When zinc-blende gallium arsenide is calculated with PET-OMAD-S+D3(BJ) (machine-learned potential), the volume is 22.0 Å³/atom. Experiment gives it a volume of 22.59 Å³/atom (diffraction).
When NiCo2 (space group P-3m1) is calculated with LDA, the volume is 10.0 Å³/atom.
When PtRu2GaAl2 (space group Cmmm) (at 10 GPa) is calculated with PET-OMat-S (machine-learned potential), the volume is 13.3 Å³/atom.
When PtNi3Si4 (space group R3) (-4.5% biaxial strain in the (0001) plane) is calculated with PBE, the volume is 12.2 Å³/atom.